Computed values

* aluminum arsenide (AlAs): r2SCAN cell volume per atom 22.9 A^3/atom; vs measured: volume = 22.67 Å³/atom (diffraction)
* PtHfO4 [Pmn21]: r2SCAN cell volume per atom 11.7 A^3/atom
* Ta2Lu5Rb3O14 [Cmcm]: r2SCANh cell volume per atom 18.4 A^3/atom
* Zn2SiO4 [I-42d]: r2SCAN cell volume per atom 11.3 A^3/atom; vs measured: Zn2SiO4 (R-3): volume = 12.52 Å³/atom (diffraction)